Computed values

formula	space group	case	observed	theory	remark	result
Co2In2Ge	P-3m1	-	-	optB88-vdW	-	volume per atom 16.4 A^3/atom
tetragonal SrC2	I4/mmm	-4.5% biaxial strain in the (001) plane, other dimensions held	-	DFT-r2SCAN	-	E(ε) − E(0) 34.83 meV/atom; mean in-plane stress σ∥ (positive = tensile) -7.274 GPa
triclinic MgGaAlS2Te2	P1	-	-	DFT-r2SCAN	-	formation enthalpy -0.92 eV per atom
tetragonal Co4Si	I4/m	-	-	DFT (LDA)	-	density of states N(E) averaged over approximately EF ± 0.4 eV 1.436 states/eV per atom; spin polarisation in the vicinity of the Fermi level -31.70 %; largest local spin magnetic moment μ_spin 1.046 μB
tetragonal ordered RbNaSe0.5Te0.5	P4mm	-	-	PET-MAD-S 1.6 (machine-learned potential)	-	formation enthalpy -1.27 eV per atom
NbTiS3Te	P3m1	-	-	r2SCAN+D3(BJ)	-	formation enthalpy -1.18 eV per atom
rock-salt BaO	Fm-3m	-1% biaxial strain in the (001) plane	unstrained BaO (Fm-3m): highest zone-centre phonon 146 cm⁻¹ (infrared TO mode)	PET-OMat-S (machine-learned potential)	without LO-TO splitting	highest optical phonon frequency at Γ 120 cm-1
CaCu2SiS4	I-42m	-	-	PBEsol+U+D4	-	harmonic mean of the directional hole effective masses 0.720 m₀; VRH shear modulus G 15.13 GPa; Young's modulus E in the Hill approximation 42.04 GPa; c11 118.2 GPa; c12 79.62 GPa
Cr2GaC	C2/m	-	-	DFT-HSE06	-	magnetization M 1.41 μB/atom
rhombohedral ordered Ba0.5Ca0.5	R-3m	-	-	DFT (LDA)	-	formation enthalpy 0.04 eV per atom
tetragonal Mg2Pt	I4/mcm	on the lattice of Mg2Ni	-	DFT-r2SCAN	-	ab-plane electron-phonon resistivity at 300 K 8.212 μΩ·cm; phonon-induced electrical resistivity in the c direction at 300 K 12.23 μΩ·cm; λ 0.156; electron mean free path at 300 K 21.51 nm
trigonal SrSn2	P-3m1	-	-	PET-MAD-S 1.6 (machine-learned potential)	without LO-TO splitting	highest optical phonon frequency at Γ 163 cm-1